{"compound": "trigonal Mg7In2(11-20) slab", "space_group": "P-31m", "system": "d_slab = 8.3 Å", "method": "r2SCAN", "computed band gap [eV]": 0.00}
{"compound": "Ti2Pt", "system": "(100) film, t ≈ 8 Å, outermost Pt atoms replaced with Rh", "method": "HISS", "computed band gap [eV]": 0.00}
{"compound": "orthorhombic LaSO(110) slab", "space_group": "Cmce", "system": "d_slab = 10.7 Å", "method": "LDA", "computed band gap [eV]": 1.69, "experiment": "bulk LaSO (Cmce): band gap = 2.56 eV (powder, diffuse reflectance)"}
{"compound": "hexagonal Y2PdAs2", "space_group": "P6_3mc", "method": "v2-sregTM", "computed band gap [eV]": 0.00}